Calculated properties

Within WC, SnTi3 (space group Pm-3m, cubic) is found to have an electronic density of states near the Fermi level (within about 0.2 eV) of 1.492 states/eV per atom. Within M06-SX, As4Te3 (space group R-3m, rhombohedral) is found to have an electronic density of states near the Fermi level (within about 0.2 eV) of 0.057 states/eV per atom. Within MVS, Co6SiSb (space group P4/mmm) (-2.25% uniaxial strain along [001]) is found to have an electronic density of states near the Fermi level (within about 0.2 eV) of 1.359 states/eV per atom, a degree of spin polarisation around E_F of -64.35 % and a maximum spin magnetic moment on a single atom of 1.719 μ_B. Fe3Ge (space group Pm-3m) (+1% uniaxial strain along [001]) was studied in PBEsol+SOC, where its electronic density of states near the Fermi level (within about 0.2 eV) equals 0.775 states/eV per atom, its maximum spin magnetic moment on a single atom equals 2.126 μ_B and its maximum on-site orbital magnetic moment (absolute value) equals 0.062 μ_B. In experiments on unstrained Fe3Ge (Pm-3m), the ordered moment is 2.2 μB (for Fe, by magnetisation measurements). NbCo2Si (space group Fm-3m) was studied in PBEsol+SOC, where its electronic density of states near the Fermi level (within about 0.2 eV) equals 1.145 states/eV per atom, its maximum spin magnetic moment on a single atom equals 0.806 μ_B and its maximum on-site orbital magnetic moment (absolute value) equals 0.041 μ_B. Within DFT-r2SCAN, Al4Nb3 (space group Immm, orthorhombic) is found to have an electronic density of states near the Fermi level (within about 0.2 eV) of 0.492 states/eV per atom. Ta3P4 (space group Immm, orthorhombic) was studied in rev-vdW-DF2, where its electronic density of states near the Fermi level (within about 0.2 eV) equals 0.429 states/eV per atom. Within DFT-r2SCAN, IrCo3Mo4 (space group Pmm2, orthorhombic) (at 4 GPa) is found to have an electronic density of states near the Fermi level (within about 0.2 eV) of 0.883 states/eV per atom. Within DFT-PBEsol, In2La2Ge2O (space group I4/mmm, tetragonal) is found to have an electronic density of states near the Fermi level (within about 0.2 eV) of 0.545 states/eV per atom, a G_H of 36.35 GPa, a Hill-averaged Young's modulus of 92.49 GPa, an elastic stiffness coefficient c11 of 118.9 GPa, an elastic stiffness coefficient c12 of 46.41 GPa and an elastic stiffness coefficient c13 of 30.52 GPa. Cu3ScP2 (space group P-3m1, trigonal) was studied in r²SCAN-L, where its electronic density of states near the Fermi level (within about 0.2 eV) equals 0.086 states/eV per atom. Within rMS-RPBEl, Y3Pd2In3 (space group P-62m) (-2.4% biaxial strain in the (0001) plane, other dimensions held) is found to have an electronic density of states near the Fermi level (within about 0.2 eV) of 0.618 states/eV per atom, an E(ε) − E(0) of 16.40 meV per atom and a ⟨σ_∥⟩ (tension positive) of -4.739 GPa. Within DFT-PBEsol, AlCu3Pt4 (space group I4/mmm, tetragonal) is found to have an electronic density of states near the Fermi level (within about 0.2 eV) of 0.396 states/eV per atom, a G_H of 73.60 GPa, a Hill-averaged Young's modulus of 198.9 GPa, an elastic stiffness coefficient c11 of 312.5 GPa, an elastic stiffness coefficient c12 of 173.9 GPa and an elastic stiffness coefficient c13 of 201.1 GPa.